Calculated properties

r²SCAN predicts that LaLuSe₂F₂ (Amm2, orthorhombic) has a volume per atom of 24 A^3/atom.

HSEsol predicts that Cu₂InBTe₂Se₂ (P1, triclinic) has a volume per atom of 23 A^3/atom.

CHGNet 0.3.0 (machine-learned potential) gives full-Heusler ScPd₂Sn (+1% uniaxial strain along [001]) a volume per atom of 18 A^3/atom. In experiments on unstrained ScPd2Sn (Fm-3m), the volume is 17.19 Å³/atom (diffraction).

optB88-vdW gives TiIrAl3 (P3m1) a volume per atom of 17 A^3/atom.

WC predicts that ordered Cd₀.₅Hg₀.₅Se₀.₅Te₀.₅ (R3m, rhombohedral) has a volume per atom of 32 A^3/atom.

PET-MAD-S 1.6 (machine-learned potential) predicts that TlZnF₃ (Pm3̄m, cubic) has a volume per atom of 14 A^3/atom.

rev-vdW-DF2 predicts that ZrSe₂ (R3̄m, rhombohedral) (at 1 GPa) has a volume per atom of 25 A^3/atom.

PET-MAD-S 1.6 (machine-learned potential) gives ordered CdSe₀.₇₅Te₀.₂₅ (P3m1, trigonal) a volume per atom of 30 A^3/atom.

BLYP gives ZrS (I4₁md, tetragonal) a volume per atom of 19 A^3/atom. As measured, ZrS (P4/nmm) has a volume of 19.88 Å³/atom (diffraction).

MACE-MPA-0 (machine-learned potential) predicts that ZrNiSi (P4/nmm) has a volume per atom of 15 A^3/atom.

PET-OMAD-S (machine-learned potential) gives B2PN (R3m) a volume per atom of 9 A^3/atom.

r²SCAN+rVV10 predicts that fcc Au (-3% biaxial strain in the (111) plane) has a volume per atom of 17 A^3/atom. In the lab, unstrained Au (Fm-3m) shows a volume of 16.96 Å³/atom (diffraction).

LDA predicts that ordered In₀.₅Ga₀.₂₅Al₀.₂₅As (Amm2, orthorhombic) has a volume per atom of 25 A^3/atom.

HSE06 gives CsPbCO3F (P-6m2) (+1.5% biaxial strain in the (0001) plane) a volume per atom of 19 A^3/atom. Experimentally, unstrained CsPbCO3F (P-6m2) has a volume of 18.35 Å³/atom (293 K, diffraction).

r²SCAN+SOC predicts that CsAgPo (P4/nmm, tetragonal) (+2% biaxial strain in the (001) plane) has a volume per atom of 40 A^3/atom.

SevenNet-l3i5 (machine-learned potential) gives Be₃SO₂ (Cmc2₁, orthorhombic) a volume per atom of 9 A^3/atom.

r²SCAN predicts that Na₃ScP₂O₈ (C2/m, monoclinic) has a volume per atom of 12 A^3/atom.

r²SCAN+SOC gives ordered Mg₀.₅Zn₁.₅Pt (Cmmm, orthorhombic) a volume per atom of 16 A^3/atom.

PET-OMat-S (machine-learned potential) predicts that Cd₆ZnSe₇ (R3m, rhombohedral) has a volume per atom of 29 A^3/atom.

MACE-MPA-0 (machine-learned potential) gives Al₃Si₂N₃O₄ (I4̄m2, tetragonal) a volume per atom of 9 A^3/atom.

PET-OMat-S (machine-learned potential) predicts that TcPd₂PtO₆ (Cmmm, orthorhombic) has a volume per atom of 12 A^3/atom.

PBEsol gives SrHg2Sn2 (I4/mmm) a volume per atom of 28 A^3/atom.

HSE06 predicts that CaNi₃ZnAl (P2/m, monoclinic) (-1% uniaxial strain along [100]) has a volume per atom of 15 A^3/atom.

r²SCAN predicts that NbTaV (Imma, orthorhombic) has a volume per atom of 17 A^3/atom.